DFT results

Q: What does DFT-r2SCAN give for YLi3As2 in #164?
A: The lattice constant a is 4.215 Å, the c is 6.773 Å, the D_calc is 4.137 g/cm³ and the mean nearest-neighbour (NN) spacing is 2.620 Å.

Q: What does DFT-r2SCAN give for Nb2TaSi3C6 in #156?
A: The heat of formation is -0.05 eV per atom.

Q: What does DFT-PBEsol give for AgSr in #166?
A: The average volume per atom is 35.1 Å³ per atom.
Measurements on AgSr (Pnma) find a volume of 31.59 Å³/atom (diffraction).

Task: estimate the WC result for Pb2TiSiO6 in P4/mmm (remark: doubtful: it includes the strain energy of another functional's geometry).
Answer: heat of formation -2.23 eV per atom